Calculated properties

1. ordered HgBe<sub>2</sub>S<sub>1.5</sub>Se<sub>1.5</sub> (space group P3m1, #156): MACE-MPA-0+D3(BJ) (machine-learned potential) ΔH<sub>f</sub> -0.6 eV per atom
2. Pd<sub>3</sub>Ni<sub>7</sub> (space group C2/m, #12): PET-OMat-S (machine-learned potential) atomic volume 12 Å^3/atom
3. CF<sub>2</sub>OS (space group P2<sub>1</sub>/c, #14), -1.5% biaxial strain in the (010) plane: rVV10 electron effective mass 3.32 m_0
4. δ-gallium monoselenide: r²SCAN+D3(BJ) bulk modulus B<sub>0</sub> 31 GPa; vs expt.: GaSe (P-6m2): bulk modulus = 28.6 GPa (the Reuss average, which is a lower bound, from measured elastic constants)
5. Cs<sub>2</sub>LiCrH<sub>6</sub> (space group P-3m1, #164): WC (remark: without LO-TO splitting) top zone-centre optical mode 1496 cm-1
6. SrLa<sub>2</sub>Ag<sub>3</sub>Au<sub>3</sub> (space group P-62m, #189): hybrid DFT (HSE06) (remark: doubtful: it includes the strain energy of another functional's geometry) ΔH<sub>f</sub> -0.5 eV per atom
7. ZrNiSi3 (space group P2/m): OFR2 DOS near E<sub>F</sub> (about ±0.2 eV) 0.194 states/eV per atom
8. CaB<sub>2</sub>Te<sub>4</sub> (space group I4/m, #87): MS2 ΔH<sub>f</sub> -0.2 eV per atom
9. UPtIn (space group P-62m, #189), +4.5% biaxial strain in the (10-10) plane: DFT (r2SCAN) DOS near E<sub>F</sub> (about ±0.2 eV) 1.016 states/eV per atom, spin polarization around the Fermi energy 49.96 %, maximum spin magnetic moment on a single atom 2.469 μB
10. Mn<sub>5</sub>Ru (space group Amm2, #38): DFT (PBEsol) DOS near E<sub>F</sub> (about ±0.2 eV) 1.230 states/eV per atom
11. Cu2SbSn (space group Cmmm): DFT (PBEsol) ΔH<sub>f</sub> 0.2 eV per atom
12. AgYF4 (space group P4/mmm): PET-MAD-S 1.6+D3(BJ) (machine-learned potential) polycrystalline shear modulus in the Voigt-Reuss-Hill approximation 38.53 GPa, Young's modulus E in the Hill approximation 101.1 GPa, elastic stiffness c11 167.2 GPa, elastic stiffness c12 73.88 GPa, elastic stiffness c13 51.96 GPa, elastic stiffness c33 129.6 GPa